Calculated properties

formula	space group	case	functional	remark	result	measured
InAl2PSb2	Imm2	-	DFT (r2SCAN)	-	E_form -0.35 eV atom⁻¹	-
Ba2ZnHgO4	P2_1/m	2/2 superlattice	DFT (PBEsol)	-	calculated E_gap 2.36 eV	-
CoNiSi2	Pmm2	1/1 superlattice	hybrid DFT (HSE06)	-	average DOS within approximately ±0.4 eV of the Fermi level 0.159 states/eV per atom; spin polarization ratio near the Fermi energy -25.83 %; largest local magnetic moment (spin contribution) 0.773 Bohr magnetons	-
SrRh2B2	Fddd	-	DFT (r2SCAN)	-	average DOS within approximately ±0.4 eV of the Fermi level 0.222 states/eV per atom	-
TiRu3Al2	Cmmm	-	optB88-vdW	doubtful: it includes the strain energy of another functional's geometry	E_form -0.73 eV atom⁻¹	-
Sr4SeSTe2	Pmm2	-	hybrid DFT (HSE06)	-	E_form -2.08 eV atom⁻¹	-
Fe2Co2PtNi	P6mm	1/1 superlattice	DFT (LDA)	-	average DOS within approximately ±0.4 eV of the Fermi level 1.216 states/eV per atom; spin polarization ratio near the Fermi energy -15.85 %; largest local magnetic moment (spin contribution) 1.893 Bohr magnetons; orbital moment m_orb of the most strongly magnetic element 0.037 Bohr magnetons	-
CuHg2BS4	I-4	-	SOGGA11-X	-	calculated E_gap 3.10 eV	-
SrMgPF	P4/nmm	-	DFT (r2SCAN)	-	onset energy of strong light absorption (abs. coeff. 10/μm) 3.558 eV; reflectivity R(λ = 589 nm) 19.43 %; index of refraction n for 589 nm light 2.576; absorption index k at 589 nm 0.000; index of refraction n for 193 nm light 1.055; absorption index k at 193 nm 2.276	-
DyCuOSe	P4/nmm	-	hybrid DFT (HSE06)	-	largest local magnetic moment (spin contribution) 4.921 Bohr magnetons	-
MoWSiGe3	Amm2	1/1 superlattice	PET-MAD-S 1.6 (machine-learned potential)	-	elastic Debye temperature θ_D 507.8 K	-
FePdNi2	P4/mmm	-	DFT (PBEsol)	-	average DOS within approximately ±0.4 eV of the Fermi level 0.927 states/eV per atom; spin polarization ratio near the Fermi energy -60.42 %; largest local magnetic moment (spin contribution) 2.992 Bohr magnetons; MCA energy (positive for easy-axis anisotropy) 0.022 meV/atom; volumetric magnetocrystalline anisotropy K_mc (positive for easy axis, negative for easy plane) 0.302 MJ/m³; orbital moment m_orb of the most strongly magnetic element 0.059 Bohr magnetons	-
HfTiGe	P4/nmm	-	DFT (r2SCAN)	-	cell volume per atom 17.6 Å^3/atom	-
Cu3AsSe2S2	P-42m	2/2 superlattice	DFT (r2SCAN)	-	ρ_calc 5.119 g/cm^3; mean distance to the closest neighbouring atom 2.316 Å; length of lattice vector a 5.402 Å; c lattice constant 10.84 Å; mean S–neighbor distance (4 nearest neighbors) 2.292 Å; mean Se–neighbor distance (4 nearest neighbors) 2.396 Å	-
zinc-blende HgSe	F-43m	-	DFT (PBEsol)	-	length of lattice vector a 6.146 Å; ρ_calc 7.999 g/cm^3; mean distance to the closest neighbouring atom 2.661 Å; mean Se–neighbor distance (4 nearest neighbors) 2.661 Å	a = 6.08 Å, density = 8.26 g/cm³ (cubic)
Ni2GaSnAl	P2/m	1/1 superlattice	DFT (r2SCAN)	-	cell volume per atom 14.9 Å^3/atom	-
Ti2Pt2CuPdAu2	P-4m2	1/1 superlattice	DFT (r2SCAN)	-	ρ_calc 14.30 g/cm^3; mean distance to the closest neighbouring atom 2.753 Å; length of lattice vector a 3.931 Å; c lattice constant 7.889 Å; mean Pd–neighbor distance (12 nearest neighbors) 2.785 Å; mean Cu–neighbor distance (12 nearest neighbors) 2.781 Å	-
BiTaO4	I4_1/amd	-	hybrid DFT (HSE06)	-	E_form -2.13 eV atom⁻¹	-
Ga4P2AsSb	I-4	-	rSCAN	-	calculated E_gap 1.12 eV	-
NbSeS	P3m1	4/4 superlattice	OFR2	-	average DOS within approximately ±0.4 eV of the Fermi level 0.543 states/eV per atom	-
Pb2Mg2Sn2Te3Se3	Pc	2/2 superlattice	PET-OMat-S (machine-learned potential)	-	Hill shear modulus 18.47 GPa; E_Hill 47.54 GPa; ν_VRH 0.287; polycrystalline P-wave velocity 3.156 km/s; speed of sound (shear waves, polycrystal) 1.725 km/s; elastic Debye temperature θ_D 185.5 K	-
Ta4ReWMnCr	Pm	2/2 superlattice	DFT (PBEsol)	-	cell volume per atom 15.2 Å^3/atom	-
Cr2HfZrTa2C6	Pmm2	1/1 superlattice	PBEsol+DMFT	-	largest screened d-shell local moment in the paramagnetic phase 1.686 Bohr magnetons; largest instantaneous d-electron local moment 2.423 Bohr magnetons	-
MgZrCo4	F-43m	-	rVV10	-	magnetic moment per atom 0.56 μB per atom	-
LaYAl2O6	P4/mmm	2/2 superlattice	DFT (r2SCAN)	-	harmonic average of the effective mass of holes over crystal directions 1.523 mₑ; median photon energy of the optical transitions 9.382 eV	-
KSbSTe	P2_1/m	-	MACE-MPA-0 (machine-learned potential)	-	E_form -0.61 eV atom⁻¹	-
Ti2HfTaC2N2	C2/m	2 + 2 superlattice	DFT (r2SCAN)	-	calculated E_gap 0.00 eV	-
CoGe2	I4/mcm	-	hybrid DFT (HSE06)	doubtful: it includes the strain energy of another functional's geometry	E_form 0.10 eV atom⁻¹	-
ZrTiNi2Pd2	Cmmm	1 + 1 superlattice	DFT (r2SCAN)	-	average DOS within approximately ±0.4 eV of the Fermi level 0.716 states/eV per atom	-
Nb2Fe	I4/mcm	-	MS-PBEl	doubtful: it includes the strain energy of another functional's geometry	E_form -0.02 eV atom⁻¹	-
KErO2	R-3m	-	DFT (r2SCAN)	-	largest local magnetic moment (spin contribution) 2.922 Bohr magnetons	-
Y4CdAuZn2	Pmm2	1/1 superlattice	MACE-MPA-0 (machine-learned potential)	-	E_form -0.48 eV atom⁻¹	-